First-principles data

We ran r2SCAN meta-GGA on BaV2Ta2O9 (space group Cmc21) and found that its largest spin moment on one atom is 1.900 μB.

When NiI2 (R-3m) is measured, the ordered moment is 1.6 μB (for Ni, 4.2 K, neutron diffraction). We ran DFT-LDA on CdCl2-type NiI2 (remark: not the ground state) and found that its largest spin moment on one atom is 0.728 μB.

When GdLa3Cu5As8 (space group Amm2) is calculated with PBE+U, the largest spin moment on one atom is 6.900 μB.

When Fe2IrPd (space group P4/mmm) (+1.6% biaxial strain in the (001) plane, other dimensions held) is calculated with r2SCAN meta-GGA, the largest spin moment on one atom is 3.311 μB.

We ran r2SCAN meta-GGA on NiFeGaO4 (space group Imma) and found that its largest spin moment on one atom is 3.990 μB.

We ran LDA+U on TiVO4 (space group Cmmm) (-3% [010] uniaxial strain) and found that its largest spin moment on one atom is 1.017 μB.

When Sr3HfMoO7 (space group I4mm) is calculated with WC (remark: doubtful), the largest spin moment on one atom is 0.005 μB.

Measurements on MnWO4 (P2/c) find an ordered moment of 4.5 μB (wolframite, monoclinic P2/c, for Mn, 9 K, neutron diffraction). When MnWO4 (space group P2/c) is calculated with PBE+U, the largest spin moment on one atom is 4.620 μB.

Experimentally, unstrained MnCO3 (calcite, R-3c) has an ordered moment of 5 μB (for Mn). When calcite-type MnCO3 (+1% [11-20] uniaxial strain) is calculated with DFT (PBEsol), the largest spin moment on one atom is 4.123 μB, the energy relative to the unstrained cell is 0.387 meV/atom and the uniaxial stress, positive in tension is 1.353 GPa.

When Cu2CoSnS4 (space group Fmm2) (+3% [010] uniaxial strain) is calculated with DFT (PBEsol), the largest spin moment on one atom is 1.819 μB, the energy relative to the unstrained cell is 4.210 meV/atom and the uniaxial stress, positive in tension is 2.525 GPa.

We ran DFT (PBE) on LuCr5Al7 (space group Imm2) and found that its largest spin moment on one atom is 0.010 μB.

We ran revPBE on NaLiCr2F8 (space group Immm) and found that its largest spin moment on one atom is 2.770 μB.

When Sr2TiRuO6 (space group I4/m) (biaxial ε∥ = +1.6%, (001) plane) is calculated with HSE06 hybrid DFT, the largest spin moment on one atom is 1.513 μB.

When Na2CuF4 (space group P21/c) (+2% uniaxial strain along [010]) is calculated with DFT (PBE), the largest spin moment on one atom is 0.710 μB, the energy relative to the unstrained cell is 0.546 meV/atom and the uniaxial stress, positive in tension is 0.861 GPa.

Measurements on MnTiO3 (R-3) find an ordered moment of 4.529 μB (for Mn, 5 K, neutron powder diffraction). We ran DFT (PBE) on pyrophanite (MnTiO3) and found that its largest spin moment on one atom is 3.847 μB.

When Rb3CrBr6 (space group I4/mmm) (at 8 GPa) is calculated with AM05, the largest spin moment on one atom is 2.686 μB.